Simulation summary

Formula, Space group, Case, Method, Remark, Result, lab value
trigonal F₂O₆P₂Te, P3̄, "Va_F[0], 33 atoms/cell", DD-PBE0, -, theoretical widest gap near the Fermi level 3.761 eV; theoretical gap between filled and empty levels 3.761 eV; net spin moment of the cell 1 μB; largest spin moment on one atom 0.287 μB, -
(110) tetragonal CoNiRu surface, I4mm, 10.8 Å slab, r²SCAN, -, surface energy 2.39 J/m², -
La4Ti3O12, R-3, -, LDA, -, theoretical widest gap near the Fermi level 2.937 eV; theoretical gap between filled and empty levels 2.937 eV, "band gap 3.9 eV (powder, diffuse reflectance)"
(001) orthorhombic Co₃FeGe surface, Cmcm, 5.9 Å slab, r²SCAN, -, mean distance to the nearest neighbour 2.402 Å; distance between the film's outermost nuclei 4.296 Å; shortest distance between two atoms 2.346 Å, -
(110) cubic Br₆Fr₂Nb surface, Fm3̄m, 11.4 Å slab, HSE06, -, work function 4.40 eV, -
TaWSSe3, P-3m1, "neutral Cu interstitial, 36-atom cell, from the pure elements", r²SCAN+rVV10, -, defect formation energy 0.69 eV, -
(112̄0) rhombohedral AgCu₆ surface, R3̄, 3.4 Å slab, TM, doubtful: it includes the strain energy of another functional's geometry, surface energy 1.99 J/m², -
trigonal As₂SiTi₃Zr₃, P31m, -, r²SCAN+D3(BJ), -, density of states within about 0.4 eV of the Fermi level 0.507 states/eV per atom, -
TiNb7, I4/mmm, "Zr substituting for Nb (site 1 of 3), 1 in 28", HSE06, -, density of states within about 0.4 eV of the Fermi level 1.239 states/eV per atom, -
(110) cubic AlY₂Zn surface, Fm3̄m, 10.0 Å slab, r²SCAN+D3(BJ)-ATM+SOC, -, theoretical band gap 0.00 eV, -
La2Pt4Zn3Al, P-4m2, "neutral Zn vacancy (5-fold site), 30-atom cell, from the pure elements", r²SCAN, -, defect formation energy 1.14 eV, -
rhombohedral ordered Hf₀.₂₅Zr₀.₇₅Se₂, R3̄m, -, r²SCAN+D3(BJ), -, lattice constant a 7.560 Å; lattice constant c 19.01 Å, -
tetragonal NbSn₂, I4/mmm, -, PBEsol+DMFT, -, theoretical band gap 0.00 eV, "NbSn2 (Fddd): band gap 0 eV (a metal, no gap)"
hexagonal BaGaZn, P6₃/mmc, "Sr_Ba, on 1 of 8 sublattice sites", LDA, -, density of states within about 0.4 eV of the Fermi level 0.845 states/eV per atom, -
tetragonal ordered NbCoSi₀.₅Ge₀.₅, P4̄m2, -, HSEsol, doubtful: it includes the strain energy of another functional's geometry, energy of mixing from NbCoGe and NbCoSi in the F-43m structure 0.603 meV/atom, -
orthorhombic Fe₂Pt, Pnma, "Bᵢ[0], 24 atoms/cell", r²SCAN, -, largest shift of a host atom 0.220 Å, -